{"formula": "tetragonal Nb2Co2SiGe", "sg": "P-4m2", "case": "+2.4% uniaxial deformation along [001]", "xc": "DD-r2SCANH", "theoretical band gap [eV]": 1.34}
{"formula": "monoclinic Sc2Cu6Ge", "sg": "C2/m", "xc": "DFT (r2SCAN)", "volume [Å³ per atom]": 14.3}
{"formula": "trigonal PtMo2Se4Te2", "sg": "P3m1", "xc": "r2SCAN+rVV10", "volume [Å³ per atom]": 23.4}
{"formula": "monoclinic LiYBr4", "sg": "P2/m", "xc": "HSEsol", "theoretical smallest direct gap [eV]": 4.231}
{"formula": "tetragonal Zr3Pt4As4", "sg": "I-42m", "xc": "DFT (r2SCAN)", "volume [Å³ per atom]": 20.8}
{"formula": "tetragonal V4TaC5", "sg": "I4/m", "xc": "DFT (PBEsol)", "remark": "without LO-TO splitting", "highest zone-center phonon [cm⁻¹]": 756}
{"formula": "CsNa2NbSe4", "sg": "I-42m", "xc": "DFT (r2SCAN)", "volume [Å³ per atom]": 33.4}
{"formula": "orthorhombic In7AlP8", "sg": "Amm2", "xc": "r2SCAN+D3(BJ)", "static dielectric constant": 12.0}
{"formula": "LiScPb2O6", "sg": "R3", "xc": "vdW-DF", "formation energy [eV per atom]": -1.82}
{"formula": "rhombohedral Pd2Se3", "sg": "R-3m", "case": "cell parameters taken from Pd2Te3", "xc": "rVV10", "theoretical band gap [eV]": 0.00}
{"formula": "HfAg", "sg": "P4/nmm", "case": "+2.25% shear strain between [100] and [001]", "xc": "rSCAN", "reflectance at 589 nm [%]": 55.85, "refractive index at 589 nm": 3.803, "extinction coefficient at 589 nm": 3.374, "refractive index at 193 nm": 1.775, "extinction coefficient at 193 nm": 1.780}
{"formula": "KNCO", "sg": "R3m", "xc": "DD-RSH-CAM", "theoretical smallest direct gap [eV]": 9.246}
{"formula": "NiAl2B2", "sg": "P4/mbm", "xc": "PBEsol+DMFT", "largest lasting moment of a d shell in the paramagnet [μB]": 0.042, "largest instantaneous moment of a d shell [μB]": 1.018, "mass enhancement of the quasiparticles": 1.074}
{"formula": "trigonal BaTlO6I", "sg": "P312", "xc": "r2SCAN-L", "formation energy [eV per atom]": -1.22}
{"formula": "rhombohedral Zr2Ti2Ru3N7", "sg": "R3m", "xc": "PET-OMat-S (machine-learned potential)", "formation energy [eV per atom]": -0.79}
{"formula": "monoclinic Hf2RuPdP2", "sg": "Cm", "xc": "DFT (PBEsol)", "energy relative to the I-42d order [meV/atom]": 9.991}
{"formula": "tetragonal InN", "sg": "P4_2/mnm", "xc": "DFT (PBEsol)", "elastic constant C44 [GPa]": 42.53, "Poisson's ratio (Hill average)": 0.341, "Vickers hardness (empirical estimate) [GPa]": 6.723, "longitudinal speed of sound in a polycrystal [km/s]": 5.291, "transverse speed of sound in a polycrystal [km/s]": 2.599, "elastic Debye temperature [K]": 343.2, "expt.": "InN (P63mc): Vickers hardness 11.2 GPa, Debye temperature 660 K (298 K)"}
{"formula": "A15 Nb3Sn", "sg": "Pm-3n", "xc": "r2SCAN-L", "formation energy [eV per atom]": -0.18, "expt.": "NbSn0.3333 (alloy, Pm-3n): formation enthalpy -21.59 kJ/mol (298 K, Knudsen effusion mass spectrometry at high temperature)"}
{"formula": "trigonal Ti4Al2CN", "sg": "P-31m", "case": "5 GPa", "xc": "DFT (r2SCAN)", "lattice constant a [Å]": 5.186, "lattice constant c [Å]": 13.46, "density [g/cm³]": 4.312, "mean distance to the nearest neighbour [Å]": 2.254, "shortest distance from Al to its first shell of neighbours [Å]": 2.796, "longest distance from Al to its first shell of neighbours [Å]": 2.995, "expt.": "Ti2AlC0.5N0.5 (alloy, hexagonal, P63/mmc) at ambient pressure: density 4.2 g/cm³ (polycrystal, experimental density)"}
{"formula": "tetragonal Tl2CdTiS4", "sg": "I-42m", "xc": "DFT (r2SCAN)", "hole mass (harmonic mean over directions) [m_e]": 0.774}
{"formula": "HfZr2Cu", "sg": "P4/mmm", "xc": "DFT (LDA)", "remark": "doubtful", "mean Fermi velocity [10⁵ m/s]": 3.118}
{"formula": "cubic Al3S4", "sg": "P-43m", "xc": "DFT (r2SCAN)", "formation energy [eV per atom]": -1.02}
{"formula": "trigonal Nb6PdGa", "sg": "P3", "xc": "DFT (r2SCAN)", "formation energy [eV per atom]": -0.23}
{"formula": "trigonal Ca2MnZnO2SeS", "sg": "P3m1", "xc": "MACE-MPA-0 (machine-learned potential)", "shear modulus (Hill average) [GPa]": 29.37, "Young's modulus (Hill average) [GPa]": 76.33, "elastic constant C11 [GPa]": 105.9, "elastic constant C12 [GPa]": 44.38, "elastic constant C13 [GPa]": 45.83, "elastic constant C33 [GPa]": 89.36}